{"formula": "HgK2Te2(010) slab", "sg": "No. 12", "case": "10.6 Å film", "xc": "HISS", "computed smallest direct gap [eV]": 2.813}
{"formula": "Pb5S2Se3", "sg": "Immm", "case": "(010) surface, 12.1 Å film", "xc": "hybrid DFT (HSE06)", "computed smallest direct gap [eV]": 1.697}
{"formula": "InSn2SbTe5", "sg": "No. 4", "xc": "DFT (r2SCAN)", "computed smallest direct gap [eV]": 1.166}
{"formula": "YCuO3", "sg": "Pnma", "case": "(100) surface, 12.4 Å film", "xc": "PBEsol+U", "computed smallest direct gap [eV]": 0.302}
{"formula": "ZnCaP", "sg": "No. 12", "xc": "hybrid DFT (HSE06)", "computed smallest direct gap [eV]": 1.260}
{"formula": "SrO2", "case": "(100) surface slab, about 10 Å thick, with S for the outermost O", "xc": "HISS", "computed smallest direct gap [eV]": 3.927}
{"formula": "PtCaH4(100) slab", "sg": "No. 71", "case": "7.7 Å film", "xc": "HISS+SOC", "computed smallest direct gap [eV]": 2.870}
{"formula": "CdZn3Se3Te", "sg": "P3m1", "xc": "HISS", "computed smallest direct gap [eV]": 1.040, "hole mass (harmonic mean over directions) [m_e]": 0.341}
{"formula": "InSb3Se6(010) slab", "sg": "No. 11", "case": "6.1 Å film", "xc": "HSEsol", "remark": "doubtful", "computed smallest direct gap [eV]": 0.730}
{"formula": "ScAsS(100) slab", "sg": "No. 129", "case": "7.3 Å film", "xc": "hybrid DFT (HSE06)", "computed smallest direct gap [eV]": 1.199}
{"formula": "Cd2OSe(110) slab", "sg": "No. 36", "case": "10.8 Å film", "xc": "HSEsol", "remark": "doubtful: the cells may differ in a second way, such as a distortion that only some of them made, so their differences needn't come from the stated change", "computed smallest direct gap [eV]": 1.537}
{"formula": "PtSSe", "sg": "Cm", "case": "sheet, 2 layers", "xc": "HISS+SOC", "computed smallest direct gap [eV]": 1.776}
{"formula": "Al2Te3(010) slab", "sg": "No. 9", "case": "12.7 Å film", "xc": "sX-LDA", "computed smallest direct gap [eV]": 1.694, "measured": "bulk Al2Te3 (wurtzite, P63mc): optical gap = 2.2 eV (300 K)"}
{"formula": "CuAsO4(110) slab", "sg": "No. 109", "case": "9.0 Å film", "xc": "DFT (r2SCAN)", "computed smallest direct gap [eV]": 0.488}
{"formula": "CaAl2Te4", "sg": "P4/nbm", "case": "(100) surface, 8.0 Å film", "xc": "HSE03", "computed smallest direct gap [eV]": 2.591}
{"formula": "ScRbO2", "case": "(110) surface slab, about 10 Å thick (on the ordered crystal's own axes), with Na for the outermost Rb", "xc": "HISS", "computed smallest direct gap [eV]": 4.826}
{"formula": "SrLaAgSe3", "sg": "P21/m", "case": "(010) surface, 8.5 Å film", "xc": "hybrid DFT (HSE06)", "computed smallest direct gap [eV]": 2.540}
{"formula": "BeCsF3(100) slab", "sg": "No. 19", "case": "7.2 Å film", "xc": "hybrid DFT (HSE06)", "computed smallest direct gap [eV]": 8.057}
{"formula": "Ga2In4Te3Se3", "sg": "No. 8", "case": "freestanding sheet, 1 layer", "xc": "HISS", "computed smallest direct gap [eV]": 2.153}
{"formula": "Ga3P2As(010) slab", "sg": "No. 9", "case": "17.5 Å film", "xc": "hybrid DFT (HSE06)", "computed smallest direct gap [eV]": 2.050}
{"formula": "SrRu2O6", "sg": "P-31m", "case": "(10-11) surface, 6.8 Å film", "xc": "HSEsol", "computed smallest direct gap [eV]": 0.603, "measured": "bulk SrRu2O6 (P-31m): band gap = 0.4 eV (single crystal, 10 K, Ru L3 RIXS)"}
{"formula": "Ga2In2N3As(11-20) slab", "sg": "No. 156", "case": "3.5 Å film", "xc": "hybrid DFT (HSE06)", "computed smallest direct gap [eV]": 2.627}
{"formula": "ordered Cd0.5Zn0.5S(010) slab", "sg": "No. 33", "case": "11.9 Å film", "xc": "DFT-PBEsol", "computed smallest direct gap [eV]": 2.000}
{"formula": "CdRb2SbH(010) slab", "sg": "No. 11", "case": "7.1 Å film", "xc": "HISS+SOC", "computed smallest direct gap [eV]": 1.625}